First-principles data

1. Al<sub>3</sub>As<sub>5</sub>Ga<sub>3</sub>P in #156: PBE cell volume per atom 23 Å³ per atom
2. NbO in #221: r2SCAN cell volume per atom 13 Å³ per atom [observed: volume = 12.44 Å³/atom (diffraction)]
3. Cl<sub>2</sub>K<sub>5</sub>PS<sub>4</sub> in #38: PET-MAD-S 1.6 (machine-learned potential) cell volume per atom 31 Å³ per atom
4. S<sub>2</sub>W in #194, -3% biaxial strain in the (0001) plane: LDA cell volume per atom 16 Å³ per atom [observed: unstrained S2W (P63/mmc): volume = 17.68 Å³/atom (diffraction)]